When a neutral Si vacancy (site 3 of 5) in GeSi5N8 (space group Pm) (28-atom cell, from the pure elements) is calculated with PET-OMat-S (machine-learned potential), the formation energy is 11.20 eV.
We ran LDA on A15 Ti3Ir and found that its density of states within about 0.4 eV of the Fermi level is 1.333 states/eV per atom.
We ran PBE on a neutral H interstitial in MgC4H4O4 (space group C2) (26-atom cell) and found that its net spin moment of the cell is 1 μB and its largest spin moment on one atom is 0.234 μB.
We ran PBEsol on the rhombohedral TaNbCN (11-20) surface (space group R3m, No. 160) (6.3 Å thick film) and found that its mean distance to the nearest neighbour is 2.087 Å, its distance between the film's outermost nuclei is 4.758 Å and its shortest distance between two atoms is 2.025 Å.
When AlNi (Pm-3m) is measured, the bulk modulus is 158 GPa. We ran MACE-MPA-0 (machine-learned potential) on tetragonal AlNi (space group P4/mmm, No. 123) and found that its bulk modulus is 171 GPa.
We ran PBE on InAl4P3As2 (space group R3m) and found that its bulk modulus is 71 GPa.
In experiments on Si3N4 (amorphous), the electron affinity is 2 eV. When the β-Si3N4 (0001) surface (5.8 Å thick film) is calculated with r²SCAN+D3(BJ), the electron affinity is 3.55 eV.
We ran MACE-MPA-0 (machine-learned potential) on monoclinic Y3LuO3S3 (space group Pm, No. 6) and found that its volume is 19.5 Å³/atom.
We ran PBEsol on v_Zn^{0} in tetragonal ordered Mg0.2Zn0.8O (space group I-4, No. 82) (supercell of 30 atoms) and found that its net spin moment of the cell is 1.9 μB and its largest spin moment on one atom is 0.226 μB.
When ZrTiSi4 (space group Pm) is calculated with LDA, the density of states within about 0.4 eV of the Fermi level is 0.274 states/eV per atom.
When HfTaTe4 (space group P2/m) is calculated with r²SCAN+D3(BJ), the lattice constant a is 6.615 Å, the lattice constant b is 3.813 Å, the lattice constant c is 6.798 Å, the density is 8.423 g/cm³, the mean distance to the nearest neighbour is 2.817 Å and the β of the conventional cell is 90.10 °.
When the B2 CoAl (110) surface (8.1 Å thick film) is calculated with PBE, the density of states within about 0.2 eV of the Fermi level is 0.730 states/eV per atom.